DFT results

With DFT (PBEsol), we obtain for ScPb2NbO6 (P4/mmm) an a-axis lattice constant of 4.037 Å, a c-axis lattice parameter of 8.119 Å, a D_calc of 8.134 g/cm³ and an average nearest-neighbor distance ⟨dNN⟩ of 2.133 Å.

Calculations on monoclinic SbGaPAs (Pm) with DFT (PBE) yield a mean bond length between the Sb site and its 4 nearest neighbours of 2.775 Å.

Experiment gives unstrained AlN (P63mc) a band gap of 6.1 eV (direct). Calculations on wurtzite AlN (P63mc) (+1.2% biaxial strain in the (0001) plane) with r2SCAN meta-GGA yield a calculated electronic band gap of 4.62 eV.

With RPBE, we obtain for löllingite-type RuAs2 (ε_[010] = +1.5%, uniaxial) an E(ε) − E(0) of 3.596 meV per atom and an applied uniaxial stress (σ > 0 for tension) of 4.553 GPa.

With DFT (PBE), we obtain for rhombohedral ErCo6Ni6B6 (R-3m) an a-axis lattice constant of 9.410 Å and a c-axis lattice parameter of 7.343 Å.

When ZnAl2Se4 (Fd-3m) is measured, the density is 4.84 g/cm³ (spinel, metastable high-pressure phase, X-ray density) and a = 10.61 Å (spinel, metastable high-pressure phase). Calculations on spinel ZnAl2Se4 with DFT (PBE) yield a D_calc of 4.729 g/cm³, an average nearest-neighbor distance ⟨dNN⟩ of 2.515 Å, an a-axis lattice constant of 10.69 Å and a mean bond length between the Zn site and its 4 nearest neighbours of 2.490 Å.

Calculations on orthorhombic TiSi2O6 (C222) with r2SCAN meta-GGA yield a calculated minimum vertical band gap of 4.633 eV.

Experiment gives Pd (Fm-3m) a volume of 14.75 Å³/atom (diffraction). With DFT (PBE), we obtain for face-centered cubic Pd a mean atomic volume of 15.3 Å³ per atom.